When FeRh (R-3m, #166) is calculated with DFT (r2SCAN), the largest spin moment within a sphere is 3.14 μB. When FeRh (CsCl structure, Pm-3m) is measured, the ordered moment is 3 μB (for Fe, neutron scattering).